DFT results

Co4Ni3 (space group I4/mmm) / r2SCAN / largest atomic moment: 1.98 μB / magnetisation: 1.49 T / size of the spin polarisation at Fermi level: 67.4 % / lead of parallel spins over the best other order: 19 meV per magnetic atom
CrWSe4 (space group P-6m2) / r2SCAN+rVV10 (remark: the magnetic order is undecided) / largest atomic moment: 2.19 μB / magnetisation: 0.00 T / size of the spin polarisation at Fermi level: 0.00 %
intermetallic ZrTi₂Al (space group Amm2) / r2SCAN / largest atomic moment: 0.51 μB / magnetisation: 0.00 T / size of the spin polarisation at Fermi level: 0.00 %
BaNiH₃ (barium nickel hydride) (space group P6₃/mmc) / r2SCAN (remark: the magnetic order is undecided) / largest atomic moment: 0.34 μB / magnetisation: 0.00 T / size of the spin polarisation at Fermi level: 0.00 % / lead of parallel spins over the best other order: -2 meV per magnetic atom
CuAu-type NiPt / OFR2 / largest atomic moment: 0.77 μB / magnetisation: 0.48 T / size of the spin polarisation at Fermi level: 57 % / lead of parallel spins over the best other order: 31 meV per magnetic atom [experimental value: Ni0.5Pt0.5 (alloy, Fm-3m): ordered moment 0.28 μB (for Ni, magnetic diffuse neutron scattering); NiPt (disordered, Fm-3m): saturation moment per atom 0.25 μB (disordered, vibrating sample magnetometer)]
Tl₂MnSnTe₄ (thallium manganese tin telluride) (space group I4̄2m) / r2SCAN+rVV10 / largest atomic moment: 4.40 μB / magnetisation: 0.00 T / lead of parallel spins over the best other order: -17 meV per magnetic atom
intermetallic Zr₂Fe₃Ga (space group P6₃/mmc) / r2SCAN / largest atomic moment: 2.45 μB / magnetisation: 0.00 T / size of the spin polarisation at Fermi level: 0.00 % / lead of parallel spins over the best other order: -22 meV per magnetic atom
Ni3Co2Se8 (space group C2/m) / r2SCAN (remark: the magnetic order is undecided) / largest atomic moment: 0.60 μB / magnetisation: 0.03 T / size of the spin polarisation at Fermi level: 1 % / lead of parallel spins over the best other order: -3 meV per magnetic atom